BaPbZr2O6 in #107 was studied in GGA-PBEsol, where its cell volume per atom equals 15 Å³ per atom.
ZrPd4AuZn2 in #166 (at 10 GPa) was studied in LDA, where its computed energy gap equals 0.0 eV.
In2BN3 in #186 was studied in GGA-PBEsol, where its CBM effective mass equals 0.08 m_e.
Within SevenNet-l3i5 (machine-learned potential), HfTi4N5 in Immm (at 8 GPa) is found to have a cell volume per atom of 10 Å³ per atom.
Within GGA-PBE, InBiFe2O6 in #146 is found to have a volumetric mass density of 7.248 g/cc, a mean nearest-neighbor separation of 2.025 Å, a cell length a of 5.468 Å, a c lattice constant of 14.11 Å and an In-site bond length averaged over the 6 nearest neighbours of 2.224 Å.
Within GGA-PBE, Al3PAs2 in #8 is found to have a formation energy of -0.5 eV per atom.
Within r²SCAN, D023 ZrAl3 in #139 (at 7.5 GPa) is found to have a cell volume per atom of 16 Å³ per atom. Experiment gives ZrAl3 (I4/mmm) at ambient pressure a volume of 17.26 Å³/atom (diffraction).
Within r²SCAN, hcp Ni in P63/mmc (at 4.5 GPa) (remark: doubtful) is found to have a mean carrier speed at the Fermi energy of 2.518 10⁵ m/s.
Within r2SCAN+rVV10, NbTi2Se6 in #12 (remark: doubtful: it includes the strain energy of another functional's geometry) is found to have a formation energy of -1.2 eV per atom.
Within r²SCAN, HfSiC2 in #160 (+3.38% [11-20]/[1-100] shear strain) is found to have a mean nearest-neighbor separation of 1.957 Å, a shortest bond length from Hf to its first coordination sphere of 2.088 Å and a longest Hf bond length in the first coordination shell of 2.214 Å.
Within EAM (force field), W2PtNi in Pmmm is found to have a cell volume per atom of 15 Å³ per atom.
Pb2LaNbO6 in #25 was studied in LDA, where its cell volume per atom equals 16 Å³ per atom.
Within EAM (force field), Fe2CoCu in #10 is found to have a lowest optical phonon frequency at Γ (imaginary shown as negative) of 96.07 cm^-1.
MgCd3Se2Te2 in #156 was studied in GGA-PBE, where its isotropic shear modulus μ (Hill approximation) equals 13.71 GPa, its VRH Young's modulus equals 36.82 GPa, its C11 equals 59.14 GPa, its C12 equals 32.11 GPa and its C13 equals 26.40 GPa.
Within HSE03, HfZr2TiO8 in #6 (+3% equibiaxial strain in (001)) is found to have a computed smallest direct gap of 4.780 eV.
Within SCAN, cubic perovskite SrHfO3 is found to have a cell volume per atom of 14 Å³ per atom.
Within HSE06@PBE, InGa2AlP4 in #38 (-3% equibiaxial strain in (100)) is found to have a computed smallest direct gap of 1.662 eV.
CdCl2 in #136 was studied in PET-MAD-S 1.6 (machine-learned potential), where its cell volume per atom equals 26 Å³ per atom. When CdCl2 (R-3m) is measured, the volume is 24.94 Å³/atom (diffraction).
Within GGA-PBE, CdZnTe2 in #156 (at 6 GPa) is found to have a directional harmonic mean hole mass ⟨1/mh*⟩⁻¹ of 0.231 m_e.
Within GGA-PBEsol, Ni3Ag3GaBi in #25 (at 5 GPa) is found to have a N(E) within ~0.2 eV of EF of 0.549 states/eV per atom.
Within PBE0, MgCdTe2 in I-42d is found to have a computed smallest direct gap of 3.038 eV.
Within AIREBO (force field), cubic diamond (C) (-0.5% equibiaxial strain in (111)) is found to have a lowest optical phonon frequency at Γ (imaginary shown as negative) of 1654 cm^-1.
BaFe2S4 in #87 was studied in MACE-MPA-0 (machine-learned potential), where its cell volume per atom equals 21 Å³ per atom.
Within PET-OMat-S (machine-learned potential), Mg2SSe in #156 is found to have an isotropic shear modulus μ (Hill approximation) of 16.39 GPa, a VRH Young's modulus of 44.25 GPa, a C11 of 74.15 GPa, a C12 of 42.93 GPa, a C13 of 34.23 GPa and a C33 of 72.82 GPa.